{"compound": "BaBiVO5", "space_group": "Cm", "method": "r2SCAN+rVV10", "mean atomic volume [Å³ per atom]": 15.8}
{"compound": "Ba3Ir2O9", "space_group": "P6_3/mmc", "method": "DFT (r2SCAN)", "D_calc [g/cm3]": 7.65, "energy relative to the most stable decomposition products [meV/atom]": -28, "energy of cohesion [eV/atom]": 5.19}
{"compound": "ZrNbFe4", "space_group": "F-43m", "system": "double counting: fixed, bands: pbesol, kelvin: 600", "method": "PBEsol+DMFT at 600 K with a fixed double counting, paramagnetic", "band gap of the paramagnetic state from DMFT [eV]": 0.0, "mass enhancement m*/m from DFT+DMFT": 1.77, "coefficient of the T-linear electronic heat capacity per formula unit in DMFT [mJ/(mol K²)]": 44.7, "largest screened local moment along one axis from paramagnetic DMFT [Bohr magnetons]": 0.65, "largest unscreened (instantaneous) local moment along one axis within DMFT [Bohr magnetons]": 1.92}
{"compound": "Co2BPSe6", "space_group": "P-1", "method": "r2SCAN+rVV10", "D_calc [g/cm3]": 5.57, "energy relative to the most stable decomposition products [meV/atom]": -18}
{"compound": "Y4As2Se3", "space_group": "Immm", "method": "r2SCAN+rVV10", "magnetic moment per atom [μB per atom]": 0.00}
{"compound": "CuAl3O6", "space_group": "P-3m1", "method": "DFT (r2SCAN)", "calculated minimum direct energy gap [eV]": 1.82}
{"compound": "ZnSc2S4", "space_group": "P4/mmm", "method": "DFT (r2SCAN)", "shear modulus G [GPa]": 51, "modulus of elasticity in tension [GPa]": 129}
{"compound": "La6NbNi", "space_group": "Pmma", "method": "DFT (r2SCAN)", "D_calc [g/cm3]": 6.30, "energy relative to the most stable decomposition products [meV/atom]": 160, "energy of cohesion [eV/atom]": 4.26, "density of states at the Fermi level [per eV per atom]": 0.94}
{"compound": "V3BO", "space_group": "Cmcm", "method": "DFT (r2SCAN)", "mean atomic volume [Å³ per atom]": 10.0}
{"compound": "AlB2-type HfB2", "space_group": "P6/mmm", "method": "DFT (r2SCAN)", "mean atomic volume [Å³ per atom]": 9.9, "lab value": "volume = 9.90 Å³/atom (diffraction)"}
{"compound": "Zn3TeSe2", "space_group": "P3m1", "method": "r2SCAN+rVV10", "mean atomic volume [Å³ per atom]": 24.3}
{"compound": "Y2Cr3Sn5", "space_group": "P4/mnc", "method": "DFT (r2SCAN)", "mean atomic volume [Å³ per atom]": 22.8}
{"compound": "Co2As", "space_group": "Pnma", "system": "double counting: fixed, kelvin: 600", "method": "PBEsol+DMFT at 600 K with a fixed double counting, paramagnetic", "band gap of the paramagnetic state from DMFT [eV]": 0.0, "mass enhancement m*/m from DFT+DMFT": 1.70, "coefficient of the T-linear electronic heat capacity per formula unit in DMFT [mJ/(mol K²)]": 17.6, "largest screened local moment along one axis from paramagnetic DMFT [Bohr magnetons]": 0.50, "largest unscreened (instantaneous) local moment along one axis within DMFT [Bohr magnetons]": 1.49}
{"compound": "Cu2V2O7", "space_group": "Fdd2", "method": "r2SCANh", "ΔHf [eV/atom]": -1.92}
{"compound": "BiCuNi2O4", "space_group": "P2_1/m", "system": "without spin polarization", "method": "r2SCAN+rVV10", "mean atomic volume [Å³ per atom]": 11.6}
{"compound": "Bi2Se3", "space_group": "Pnnm", "method": "hybrid DFT (HSE06)", "calculated minimum direct energy gap [eV]": 0.79, "lab value": "Bi2Se3 (tetradymite type, R-3m): band gap = 0.28 eV"}